Calculated properties

ZrW2O8 (space group P213), on the r2SCAN structure by r2SCANh → calculated energy gap 5.00 eV; vs observed: band gap 4.0 eV
CsInTe₂ (space group C2/c, #15), on the r2SCAN+rVV10 structure by B3LYP → calculated smallest direct band-gap energy Eg,dir 2.62 eV